When Bi2 O4 Sr1 (C2/m, no. 12) is calculated with r2SCAN, the calculated E$_{gap}$ is 3.18 eV.
When CuMnGaSe3 (Cm) is calculated with r2SCAN+rVV10, the formation energy is -0.65 eV/atom.
We ran HSE06 on PbMg2Cl6 (P-31m) and found that its calculated E$_{gap}$ is 5.23 eV.
When Ge1 In1 Se1 (R$\bar{3}$m, no. 166) is calculated with AMSET (on r2SCAN's bands), the μ$_n$ in the cell is 2622.7 cm² V⁻¹ s⁻¹ and the hole drift mobility in the PV cell is 343.1 cm² V⁻¹ s⁻¹.
When the (100) surface of Ca3ZrSi2O9 (P21/c) is calculated with r2SCAN, the specific surface energy is 1.17 J m-2.
When Nb1 Pd1 Ti2 (P4/mmm, no. 123) is calculated with r2SCAN, the net magnetization is 0.00 μ_B/atom.
We ran DD-RSH-CAM with spin-orbit coupling on alpha-RbN3 (I4/mcm) and found that its calculated E$_{gap}$ is 7.92 eV.
When Cs1 Li2 Sb1 (Fm$\bar{3}$m, no. 225) is calculated with derived from AFQMC on cohesion (with the RPA's size correction), the correlation component E$_{coh}$^corr of the cohesive energy is 1.23 eV/atom.
We ran r2SCAN on B1 Ba1 Cu1 Gd1 O5 (P4bm, no. 100) and found that its calculated direct gap E$_g$^dir is 1.37 eV.
We ran r2SCAN on the (111) face of ordered LiSn$_{0.5}$Ge$_{0.5}$S$_2$ (I$\bar{4}$2m, no. 121) and found that its specific surface energy is 0.36 J m-2.
We ran HSE06 on O9 P3 Sc1 (Cc, no. 9) and found that its calculated E$_{gap}$ is 7.42 eV.
We ran the filling of voids (a learned potential's choice of filling) on MgCo (Fd-3m) and found that its inserted N per f.u. is 0.33.
We ran r2SCAN on BN (P63/mmc) and found that its compression modulus is 130 GPa. In the lab, it shows a bulk modulus of 36.5 GPa (hexagonal).
When ordered Hf$_{0.25}$Ti$_{0.75}$ (P6$_3$/mmc, no. 194) is calculated with r2SCAN, the formation energy is 0.03 eV/atom.
We ran r2SCAN on the (130) surface of CaNi3Zn2 (Cmmm) (no spin) and found that its WF is 3.94 eV.
When Fe3 Ni8 (C2/m, no. 12) is calculated with r2SCAN, the maximum local magnetic moment is 3.12 μB, the magnetic polarization J is 1.41 T, the absolute spin polarisation at the Fermi level is 66 % and the ferromagnetic stabilization energy relative to the lowest competing magnetic order is 39 meV per magnetic atom.
We ran r2SCAN on the (201) face of Au6 Ga5 (Cm, no. 8) and found that its specific surface energy is 0.58 J m-2.
When Li7TaO6 (P1) is calculated with r2SCAN, the atomic volume is 8.9 Å³ per atom.
We ran r2SCAN+DMFT at 600 K, paramagnetic on Ba6 Ni5 O15 (R32, no. 155) and found that its largest instantaneous local magnetic moment along one axis from DMFT is 1.92 μB, its largest long-lived local moment along one axis in paramagnetic DMFT is 1.88 μB and its paramagnetic bandgap E$_g$ calculated with DMFT is 1.7 eV.
When the (31$\bar{2}$) face of Te8 Ti5 (C2/m, no. 12) is calculated with r2SCAN, the specific surface energy is 0.39 J m-2.
When a (100)-oriented surface of cubic double perovskite BiF$_6$NaRb$_2$ is calculated with r2SCAN, the specific surface energy is 0.26 J m-2.
When Ca3GaAs3 (Pnma) is calculated with r2SCAN, the ρ is 4.02 g cm⁻³, the decomposition energy (negative if stable) is -22 meV per atom and the cohesive energy E$_c$ is 3.73 eV/atom. Experiment gives it a density of 4.02 g/cm³ (orthorhombic, calculated from X-ray cell).
We ran r2SCAN+rVV10 on Ag2 Cu1 Nb1 Te4 (P$\bar{4}$2m, no. 111) and found that its shear modulus μ is 15 GPa and its modulus of elasticity in tension is 37 GPa.
When H6 Ni1 Sr1 (R$\bar{3}$m, no. 166) is calculated with r2SCAN, the formation energy is -0.33 eV/atom.
When O10 P2 Sr1 V2 (Fdd2, no. 43) is calculated with r2SCAN+U (remark: the magnetic order is undecided), the maximum local magnetic moment is 0.75 μB, the magnetic polarization J is 0.14 T and the ferromagnetic stabilization energy relative to the lowest competing magnetic order is 0.0 meV per magnetic atom. In experiments on it, the ordered moment is 0.9 μB (powder, for V, 1.8 K, saturation magnetization per V).
When Al2 Ge1 N4 Zn1 (Pmn2$_1$, no. 31) is calculated with an optimally tuned hybrid (PBE-based), the tuned short-range Fock exchange fraction α is 25.2 % and the mean-square spread of the Wannier orbital chosen for optimal tuning is 1.66 Å².
We ran r2SCAN on Ga3 Hf1 Zn3 (R$\bar{3}$m, no. 166) and found that its shear modulus μ is 52 GPa and its modulus of elasticity in tension is 130 GPa.
When L12 CrPt$_3$ (Pm$\bar{3}$m, no. 221) is calculated with r2SCAN, the atomic volume is 14.8 Å³ per atom. Measurements on CrPt3 (Pm-3m) find a volume of 14.52 Å³/atom (diffraction).
When Ge1 In2 Te1 (I$\bar{4}$2d, no. 122) is calculated with r2SCAN, the net magnetization is 0.00 μ_B/atom.
When Ge2 Os2 Th1 (I4/mmm, no. 139) is calculated with r2SCAN, the net magnetization is 0.00 μ_B/atom.
We ran r2SCAN+DMFT at 600 K with a fixed double counting on As1 Rh1 Ti1 (Pnma, no. 62) and found that its minimum of the magnetic-ion character at the VBM and at the CBM (DMFT, 0 if gapless or if the gap is set by a wide band) is 0.00 %.
When the (100) face of ordered Mg$_{0.5}$Cd$_{0.5}$S (P$\bar{4}$m2, no. 115) is calculated with r2SCAN+rVV10, the specific surface energy is 0.68 J m-2.